DFT results

## beta-AgI (P63mc)
OFR2 results
calculated Eg (direct): 1.50 eV
lab value: band gap = 2.8 eV

## YAG (Y3Al5O12)
HSE06+D3 results
enthalpy of formation: -3.51 eV/atom
lab value: formation enthalpy = -7177 kJ/mol (298 K, calorimetry)